| formula | space group | system | theory | remark | result | measured |
|---|---|---|---|---|---|---|
| orthorhombic TaNbMo2 | Pmmm | - | GGA-PBE | - | cell volume per atom 16.9 Å3/atom | - |
| orthorhombic CrNb2CN2 | Immm | - | AM05 | - | calculated E_gap 0.00 eV | - |
| tetragonal Pb2Sn2Se3S | I4/mmm | pressurized to 1.5 GPa | HSE | - | calculated E_gap 0.00 eV | - |
| rhombohedral InScZnO4 | R3m | ε_biax = +2% in the (0001) plane | LDA | - | strain along the (0001) plane normal -1.843 % | - |
| Co4NiSi10 | I4/mmm | - | GGA-PBEsol | - | formation energy from the elements -0.58 eV atom⁻¹ | - |
| NiSi2 | Fm-3m | - | LDA | - | cell volume per atom 12.7 Å3/atom | volume 13.17 Å³/atom (diffraction) |
| chalcopyrite zinc germanium arsenide | - | - | LDA | - | G_VRH 43.32 GPa; Young's modulus E in the Hill approximation 108.4 GPa; single-crystal elastic constant C11 112.7 GPa; single-crystal elastic constant C12 52.94 GPa; single-crystal elastic constant C13 52.72 GPa | - |
| Cs2SnCl6 | Fm-3m | - | r²SCAN | doubtful: it includes the strain energy of another functional's geometry | formation energy from the elements -1.76 eV atom⁻¹ | - |
| monoclinic zirconia | P21/c | pressurized to 8 GPa | HSE06@PBE | - | calculated E_gap 6.01 eV | ZrO2 (monoclinic, P21/c) at ambient pressure: band gap 5.83 eV (direct) |
| trigonal lanthanum scandate | P3m1 | - | WC | - | cell volume per atom 13.6 Å3/atom | LaScO3 (Pnma): volume 13.31 Å³/atom (diffraction) |
| rhombohedral Ca3BN2Br3 | R32 | - | GGA-PBEsol | - | formation energy from the elements -1.74 eV atom⁻¹ | - |
| orthorhombic Zr2SiGe | Pmn21 | - | r²SCAN | - | DOS within ~0.2 eV of EF 0.219 states/eV per atom | - |
| hexagonal RbCoP3O9 | P-6c2 | - | r²SCAN | - | net magnetization 0.00 μB per atom | - |
| orthorhombic niobium pentoxide | Pmm2 | ε_biax = +1% in the (010) plane | GGA-PBEsol | - | directionally averaged hole effective mass (harmonic mean) 1.915 m₀; strain energy 3.349 meV per atom; avg. in-plane stress (+ = tension) 4.678 GPa | - |
| rhombohedral Fe3V2CrO8 | R-3m | - | PBE+U | - | net magnetization 1.29 μB per atom | - |
| orthorhombic Na2ClI | Amm2 | - | rev-vdW-DF2 | doubtful | directionally averaged hole effective mass (harmonic mean) 0.850 m₀ | - |
| hexagonal NiMoP2 | P63/mmc | ε_[0001] = +2.4%, uniaxial | GGA-PBE | - | lowest zone-centre optic mode frequency (negative when imaginary) 113.4 cm^-1 | - |
| wurtzite InAs | P63mc | - | GGA-PBE | - | cell volume per atom 29.6 Å3/atom | InAs (F-43m): volume 27.79 Å³/atom (diffraction) |
| rhombohedral Cd2SnSiO6 | R3 | - | r²SCAN | - | calculated minimum vertical band gap 2.346 eV | - |
| rhombohedral Li5CrNi4O10 | R-3m | - | PBE+U | - | cell volume per atom 8.8 Å3/atom | - |
| trigonal GeSi5 | P3m1 | ε_biax = +2.25% in the (0001) plane | GGA-PBEsol | - | cell volume per atom 21.2 Å3/atom | - |
| monoclinic SnWO5 | Pm | ε_[001] = +3.6%, uniaxial | PET-OMat-S (machine-learned potential) | - | cell volume per atom 14.6 Å3/atom | - |
| tetragonal KLaSn2O6 | P4/mmm | - | HSE | - | calculated E_gap 2.70 eV | - |
| tetragonal CaCd2 | I4/mmm | - | MS2 | - | cell volume per atom 25.0 Å3/atom | - |